First-principles data

| Compound | Space group | Functional | Volume [Å^3/atom] | expt. |
|---|---|---|---|---|
| Zn2MoO4(TeO3) | P21, monoclinic | PBE+U | 15 | volume = 14.14 Å³/atom (293 K, diffraction) |
| wolframite-type MgWO4 | P2/c | RPBE | 12 | volume = 10.98 Å³/atom (diffraction) |
| tetragonal pentamolybdenum trisilicide | - | HSE | 14 | volume = 14.17 Å³/atom (diffraction) |
| chromium germanium carbide MAX phase | - | GGA-PBEsol | 11 | - |